First-principles data

## GeO2 [C2/c], -0.5% biaxial strain in the (001) plane
HSE06@PBE results
computed band gap: 5.49 eV
lab value: unstrained GeO2 (rutile, P42/mnm): optical gap = 5.35 eV (direct-allowed transition)

## GeSi3C4 [P3m1]
DFT (LDA) results
computed band gap: 1.91 eV

## Zr2SeTe3 [P3m1]
PBE+D2 results
computed band gap: 0.00 eV

## GaIn5N6 [P3m1]
PBE0 results
computed band gap: 1.40 eV

## zinc-blende AlP [F-43m], -1.6% uniaxial strain along [110]
B3LYP results
computed band gap: 2.83 eV
lab value: unstrained AlP (cubic, F-43m): band gap = 2.42 eV

## LuAlO3 [C2/m], on the lattice of InAlO3
HSE06@PBE results
computed band gap: 6.21 eV

## Cd2PH [P-6m2], at 6 GPa
PBEsol+SOC results
computed band gap: 0.00 eV

## TaCoAl [Cmmm]
WC results
computed band gap: 0.00 eV

## Ba2ZnTeO6 [Fm-3m], +1% biaxial strain in the (001) plane
BLYP results
computed band gap: 0.65 eV
lab value: unstrained Ba2ZnTeO6 (12-layer polytype, R-3m): band gap = 3.52 eV (powder, UV-visible absorption)

## ZnGeO2 [Cmc21]
HSE06@PBE results
computed band gap: 2.39 eV

## SnGe3Se4 [Pm], -1.5% biaxial strain in the (001) plane
PBE0 results
computed band gap: 1.40 eV

## VAg3 [Pm-3m]
DFT (r2SCAN) results
computed band gap: 0.00 eV

## PdSe2 [Pa-3], started as Pbca
vdW-DF-C09 results
computed band gap: 0.00 eV
lab value: PdSe2 (orthorhombic, Pbca): band gap = 0.4 eV (polycrystal, thermal gap, p-type)

## InGaNSb [R3m], +2% biaxial strain in the (0001) plane
DFT (PBEsol) results
computed band gap: 0.00 eV

## InAlP2 [P-4m2], +1% uniaxial strain along [001]
hybrid DFT (HSE06) results
computed band gap: 2.27 eV
lab value: Al0.5In0.5P (alloy, F-43m): smallest direct gap = 2.69 eV (film, 5 K)

## WMoRu2Co4 [Amm2], +3% biaxial strain in the (001) plane
DFT (PBEsol) results
computed band gap: 0.00 eV

## CoNi2Si6 [Immm], +3% biaxial strain in the (001) plane
DFT (LDA) results
computed band gap: 0.00 eV

## PdPt2Ni2 [Imm2]
DFT (PBE) results
computed band gap: 0.00 eV

## zinc-blende GaAs, at 4 GPa
PBE+SOC results
computed band gap: 0.38 eV
lab value: GaAs (F-43m) at ambient pressure: band gap = 1.35 eV (direct)

## HfSnSi2O8 [I-4m2], +3% shear strain between [100] and [001]
DFT (PBE) results
computed band gap: 2.62 eV

## B6N5Sb [Cm]
DFT (PBEsol) results
computed band gap: 0.00 eV

## Ba2SiO4 [Pnma], at 6 GPa
DFT (PBEsol) results
computed band gap: 4.99 eV

## Al2SeS [P-6m2], -0.75% biaxial strain in the (0001) plane
DFT (PBE) results
computed band gap: 1.24 eV

## YAlO3 [R-3c], at 2.5 GPa
DFT (PBEsol) results
computed band gap: 5.07 eV